First-principles data

PET-OMat-S (machine-learned potential) gives SiCoGe (space group Pnma) a volume of 14.5 Å³ per atom. PET-OMat-S (machine-learned potential) predicts that UIrSi₂ (space group Immm) has a volume of 17.7 Å³ per atom. PBEsol gives Ga₂Al₄Sb₃As₃ (space group Cm) a volume of 26.0 Å³ per atom. r2SCAN gives RuCo₂Ni₂Si₁₀ (space group R3m) (uniaxially strained by -1.2% along [0001]) a volume of 13.0 Å³ per atom. rev-vdW-DF2 gives C₂HgN₂O₂ (space group Cmce) (at 1.5 gigapascals) a volume of 14.1 Å³ per atom. BEEF-vdW predicts that Ba₄CuAuAs₂ (space group P4/mmm) has a volume of 32.5 Å³ per atom. LDA gives WAl5 (space group R32) a volume of 14.9 Å³ per atom. When unstrained MgZn2 (P63/mmc) is measured, the volume is 16.23 Å³/atom (diffraction). PBEsol gives MgZn₂ (space group C2/c) ((001) in-plane biaxial strain of +1.5%) a volume of 16.3 Å³ per atom.